Hf3VC2As2 (P3m1) by DFT-r2SCAN => atomic volume 14.9 Å³ per atom
monoclinic Cs4SnO4 (P21/c) by r2SCAN+rVV10 => atomic volume 25.2 Å³ per atom; vs expt.: volume = 25.88 Å³/atom (diffraction)
tetragonal CsRbNpO4 (I4mm) by DFT-r2SCAN => atomic volume 19.7 Å³ per atom
TiCu6Zn (C2/m) by DFT-r2SCAN => atomic volume 12.3 Å³ per atom
trigonal AcScIrO6 (P312) by DFT-r2SCAN => atomic volume 14.6 Å³ per atom
rhombohedral Y7NBr12 (R-3) by r2SCAN+rVV10 => atomic volume 27.4 Å³ per atom
orthorhombic CaLa3Te4 (Cmmm) by r2SCAN+rVV10 => atomic volume 33.2 Å³ per atom
monoclinic Sr3In2Cl8 (C2/m) by r2SCAN+rVV10 => atomic volume 34.9 Å³ per atom
Ca8RhPd2 (Cm) by DFT-r2SCAN => atomic volume 30.6 Å³ per atom
KBaHgBi (F-43m) by r2SCAN+rVV10 => atomic volume 36.1 Å³ per atom
cubic Ti6ZnSn (Pm-3) by DFT-r2SCAN => atomic volume 17.1 Å³ per atom
orthorhombic Pd3Bi (Pmma) by DFT-r2SCAN => atomic volume 17.3 Å³ per atom
Sc2Ni15Cu2 (R-3m) by DFT-r2SCAN => atomic volume 11.9 Å³ per atom
tetragonal Pd2AgZn3 (P4/mmm) by DFT-r2SCAN => atomic volume 14.5 Å³ per atom
NaBa4U3O12 (Im-3m) by r2SCAN+U => atomic volume 16.9 Å³ per atom
hexagonal YCo3Ga2 (P6/mmm) by DFT-r2SCAN => atomic volume 14.8 Å³ per atom; vs expt.: volume = 15.18 Å³/atom (diffraction)
cubic Co8IrS8 (Fm-3m) by DFT-r2SCAN => atomic volume 13.9 Å³ per atom
orthorhombic CrRu6Ga5 (Cmmm) by DFT-r2SCAN => atomic volume 13.5 Å³ per atom
tetragonal CaTiTaIr2 (I-4m2) by DFT-r2SCAN => atomic volume 20.0 Å³ per atom
monoclinic MnF3·3H2O (P21/c) by r2SCAN+U+rVV10 => atomic volume 9.5 Å³ per atom; vs expt.: volume = 9.82 Å³/atom (293 K, diffraction)
trigonal RbK3Na2Bi2 (P3m1) by r2SCAN+rVV10 => atomic volume 39.7 Å³ per atom
Y5Si3C (P63/mcm) by DFT-r2SCAN => atomic volume 22.2 Å³ per atom
tetragonal LaScTiIr2 (I-4m2) by DFT-r2SCAN => atomic volume 21.0 Å³ per atom
trigonal Lu2Rh3Cd (P-3m1) by DFT-r2SCAN => atomic volume 17.6 Å³ per atom
tetragonal BaIr2Si2 (I4/mmm) by DFT-r2SCAN => atomic volume 20.5 Å³ per atom
trigonal WMoSeS3 (P3m1) by r2SCAN+rVV10 => atomic volume 18.7 Å³ per atom
Ra2GdSbO6 (Fm-3m) by DFT-r2SCAN => atomic volume 15.8 Å³ per atom
Ti2Co2PdAl5 (P4/mbm) by DFT-r2SCAN => atomic volume 14.2 Å³ per atom
orthorhombic CoHfTe2 (Cmce) by r2SCAN+rVV10 => atomic volume 24.1 Å³ per atom
tetragonal Y2Au3Al4Sn (P-4m2) by DFT-r2SCAN => atomic volume 20.1 Å³ per atom
NbNi7Pt4 (P-1) by DFT-r2SCAN => atomic volume 12.8 Å³ per atom
monoclinic C18H8N2 (P21/c) by r2SCAN+rVV10 => atomic volume 11.1 Å³ per atom